Compound; Space group; Case; Functional; Remark; Result; expt.
IrSbS; P21/c; -; TM; doubtful: it includes the strain energy of another functional's geometry; E_form -0.49 eV per atom; -
HfScLu3N4; Cm; -; DFT (PBEsol); -; electronic density of states near the Fermi level (within about 0.2 eV) 0.295 states/eV per atom; -
Nb2Mg4O9; P321; P321-ordered, unlike-pair fraction 50%; MACE-MPA-0 (machine-learned potential); without LO-TO splitting; highest Γ-point phonon frequency 783 cm^-1; -
TaLaPb2O6; R-3; -; vdW-DF-C09; doubtful; harmonic average of the effective mass of holes over crystal directions 0.724 m0; -
ScSbSe3; P21/m; +1.6% biaxial strain in the (001) plane; LAK; -; CBM effective mass 0.75 m0; -
Cd3Mg2S4Te; R3m; -; DFT (r2SCAN); -; V/N 26.3 Å^3/atom; -
Nb2BiS6; C2/m; -; DFT (PBEsol); -; "electronic density of states near the Fermi level (within about 0.2 eV) 0.211 states/eV per atom; polycrystalline shear modulus in the Voigt-Reuss-Hill approximation 28.09 GPa; Young's modulus (Voigt–Reuss–Hill average) 70.74 GPa; Poisson's ratio ν_H in the Hill approximation 0.259; longitudinal acoustic velocity (polycrystalline average) 4.258 km s⁻¹; transverse elastic wave velocity in the polycrystal 2.427 km s⁻¹"; -
Al6InP7; R3m; -; hybrid DFT (HSE06); -; calculated direct gap E_g,dir 2.820 eV; -
C18H16S2; P21/c; at 1.5 GPa; r²SCAN+rVV10; -; V/N 8.8 Å^3/atom; C18H16S2 (P21/c) at ambient pressure: volume 10.58 Å³/atom (300 K, diffraction)
PbCs2Cl5Br; I4mm; -; PET-MAD-S 1.6 (machine-learned potential); -; "polycrystalline shear modulus in the Voigt-Reuss-Hill approximation 7.39 GPa; Young's modulus (Voigt–Reuss–Hill average) 18.35 GPa; elastic tensor component C11 21.98 GPa; elastic tensor component C12 6.92 GPa; elastic tensor component C13 7.84 GPa; elastic tensor component C33 17.48 GPa"; -
GaAl4NP4; Imm2; -2% axial strain in the [001] direction; DFT (PBEsol); -; CBM effective mass 0.19 m0; -
γ-TiCu; P4/nmm; -; PET-MAD-S 1.6 (machine-learned potential); -; V/N 14.1 Å^3/atom; volume 14.22 Å³/atom (diffraction)
Sn2ZrHfS4Se4; C2/m; -; r²SCAN+rVV10; -; calculated band gap 0.39 eV; -
C6Br6; P21/c; under biaxial strain of +1.5% in the (100) plane; r²SCAN50; -; calculated direct gap E_g,dir 6.328 eV; -
CuCoSnSe4; Imma; on the lattice of CuCoSnS4; DFT (r2SCAN); -; "mean nearest-neighbour (NN) spacing 2.319 angstrom; ⟨d_NN⟩ (Se site, 4-fold coordination) 2.408 angstrom"; -
AlPt3Mg4; P4/mmm; -; PET-OMat-S (machine-learned potential); -; lowest ω_opt(Γ) (< 0 if imaginary) 41.97 cm^-1; -